First-principles data

We ran DFT-r2SCAN on SiP2O7 (silicon pyrophosphate) [P63/m] and found that its hole polaron level above the VBM is 2.52 eV and its self-trapping energy of the hole polaron is 0.87 eV. When K2Cu2ThS4 [C2/m] is calculated with DFT-HSE06, the calculated smallest direct band-gap energy Eg,dir is 1.95 eV. In experiments on it, the optical gap is 2.17 eV (at an unstated temperature, by optical spectroscopy).